First-principles data

AlPd2Sn in No. 14, -2.4% strain applied along the [001] axis by TASK => calculated E_g 0.0 eV
MoTe4V in No. 164, biaxially strained by +2% in the (0001) plane by PBEsol+DMFT => calculated E_g 0.0 eV
ordered PtS0.2Se0.8Te in No. 156 by HSE06 => calculated E_g 0.0 eV
Ge2Ir2U in No. 139, biaxially strained by +3% in the (001) plane by HSEsol (remark: not the ground state) => calculated E_g 0.0 eV
KAuH2S2 in Pm by PBEsol => calculated E_g 1.2 eV
α-O4Sr2V in No. 139, biaxially strained by -1.5% in the (001) plane by HSE06 => calculated E_g 0.0 eV; vs expt.: O4Sr2V (I4/mmm): band gap 0.2 eV (film, optical conductivity)
Hf4InSn in No. 65 by HSE06 => calculated E_g 0.0 eV
C12H14N4O2 in No. 14, external pressure of 3 GPa by r2SCANh => calculated E_g 3.9 eV
ordered CdSe0.625S0.125Te0.25 in No. 22 by LDA => calculated E_g 0.0 eV
H6IrRb3 in No. 225, external pressure of 3 GPa by HSE06 => calculated E_g 4.8 eV
Na2AlGaS4 in C2 by LDA => calculated E_g 2.6 eV
ordered SrAl0.5Ga0.5SnH in No. 156, lattice fixed to that of Ba2AlGaSn2H2 by r2SCAN => calculated E_g 0.7 eV
ordered Sr2Mg0.5Zn0.5Sb2 in No. 8, biaxially strained by +0.75% in the (001) plane by r2SCAN => calculated E_g 1.0 eV
graphite (C) in No. 194, +1.5% strain applied along the [1-100] axis by LDA => calculated E_g 0.0 eV; vs expt.: unstrained C (graphite, P63/mmc): band gap 0.0 eV (0 K)
CTe2 in P42/mnm, at 4 GPa by MN12-SX => calculated E_g 0.2 eV
ordered RbTa0.5Nb0.5O3 in No. 44 by DD-RSH-CAM => calculated E_g 4.8 eV
MgZn5S4Se2 in P3m1, at 4 GPa by DD-r2SCANH => calculated E_g 3.4 eV
Co4Ir2MoTa in No. 38 by PBEsol+DMFT => calculated E_g 0.0 eV
InSb in No. 63, external pressure of 4 GPa by PBEsol => calculated E_g 0.0 eV; vs expt.: InSb (ZnS type, F-43m) at ambient pressure: band gap 0.17 eV (298 K)
HfZr2PtSe8 in C2/m by GW (G0W0@PBEsol) => calculated E_g 0.8 eV
CdSnSTe in R3m by r2SCAN0 => calculated E_g 1.1 eV
Cd4S2Sn3Te5 in No. 8 by HSE06 => calculated E_g 0.8 eV
Ce3Ge2Pt4Si2 in No. 71 by MS-B86bl => calculated E_g 0.0 eV
NbRh2Zn in I4/mmm by r2SCAN-L => calculated E_g 0.0 eV